DFT results

With r2SCAN, we obtain for NbO4V (space group I41md) a lattice constant a of 6.625 Å, a lattice constant c of 6.021 Å, a density of 5.225 g/cm³, a mean distance to the nearest neighbour of 1.959 Å and a shortest distance between two atoms of 1.930 Å.
Calculations on a two-dimensional structure of In2Te3 (space group R-3m) (3 layers) with r2SCAN+rVV10 yield a work function of 5.42 eV.
With PBE, we obtain for neutral Nb_Se in a sheet of NbSe2 (36-atom cell) (remark: doubtful) a work function of 5.03 eV.
Calculations on BiSb3Te6 (space group Pm) with LDA yield an energy of formation of -0.14 eV per atom.
Calculations on Co3NiSi8 (space group I4/mmm) with revPBE yield a density of states within about 0.4 eV of the Fermi level of 0.255 states/eV per atom.
Calculations on Si_Al in AlGaIn2P4 (space group P3m1) (1 in 4) with PET-OMat-S+D3(BJ) (machine-learned potential) yield a substitution energy of 1.29 eV.
Calculations on LaSc (space group P4/mmm) with PBEsol yield a density of 5.302 g/cm³, a mean distance to the nearest neighbour of 3.375 Å, a mean distance from La to its 12 nearest neighbours of 3.454 Å and a mean distance from Sc to its 12 nearest neighbours of 3.454 Å.
With PBE+D3(BJ), we obtain for a two-dimensional structure of S2W (space group Pmn21) (1 layer) a density of states within about 0.2 eV of the Fermi level of 0.215 states/eV per atom.
Calculations on the (11-20) surface plane of AuCu3 (space group R-3m) (5.4 Å film) with PBEsol (remark: doubtful: the k-mesh, or the interpolation on it, may be too coarse) yield a work function of 4.74 eV.
With LDA, we obtain for the (110) surface of TaVRu2 (space group P4/mmm) (10.3 Å film) a calculated band gap of 0.00 eV.
With PBEsol, we obtain for L10 CoPt a lattice constant a of 2.658 Å, a lattice constant c of 3.657 Å, a density of 16.33 g/cm³, a mean distance to the nearest neighbour of 2.622 Å and a shortest distance between two atoms of 2.622 Å. When it is measured, a = 2.691, c = 3.684 Å (diffraction). When CoPt (phase not stated) is measured, the density is 15.7 g/cm³ (X-ray density).
With r2SCAN, we obtain for CGe2Si2Sn (space group Cm) a mean distance from Sn to its 2 nearest neighbours of 2.313 Å.
Calculations on AlMo (space group Cmmm) with PET-OMAD-S (machine-learned potential) yield an energy of formation of -0.12 eV per atom.
Calculations on the (010) surface plane of Ca2PtZn (space group Amm2) (6.3 Å film) with PET-OMat-S (machine-learned potential) yield a surface energy of 0.67 J/m².
With PBE, we obtain for BrCa4ClF6 (space group Pm) an energy of mixing from Ca2F3Cl and Ca2F3Br in the R3m structure of 1.939 meV/atom.
With PET-OMAD-S (machine-learned potential), we obtain for neutral Ta_Nb (next to 6 N) in CN2Nb2Ta (space group P3m1) (24-atom cell, from the pure elements) a defect formation energy of -0.09 eV.
With HSEsol, we obtain for a sheet of HfZrSeSO4 (remark: doubtful) an ionization potential of 5.74 eV.
Calculations on the (11-20) surface plane of GaInP2 (space group P3m1) (4.0 Å film) with HSE06@PBE yield a calculated band gap of 2.60 eV. Measurements on GaInP2 (phase not stated) find a band gap of 1.83 eV (p-type layer in tandem cell).
Calculations on the (010) surface of Ga3As2Sb (space group Cc) (10.7 Å film) with BLYP yield an ionization potential of 4.34 eV.
Calculations on the (100) surface of FeB-type TiSi (space group Pnma) (13.1 Å film) with PBEsol yield a work function of 3.01 eV.
With HSE06@PBE, we obtain for the (111) surface plane of vacancy-ordered double perovskite Cl6Cs2Sn (12.4 Å film) a calculated band gap of 4.09 eV. When bulk Cl6Cs2Sn (Fm-3m) is measured, the optical gap is 4.39 eV (powder, UV-vis absorption edge).
Calculations on Si_Al in AlAsB2P2 (space group Imm2) (1 in 5) with PBEsol yield a substitution energy of 0.90 eV.
Calculations on the (11-20) surface plane of NiPt (space group R-3m) (6.7 Å film) with CHGNet 0.3.0 (machine-learned potential) yield a surface energy of 1.48 J/m².
With PBE+D4, we obtain for rhombohedral Bi2Se3 a volume of 28.1 Å³ per atom. Experiment gives it a volume of 28.38 Å³/atom (diffraction).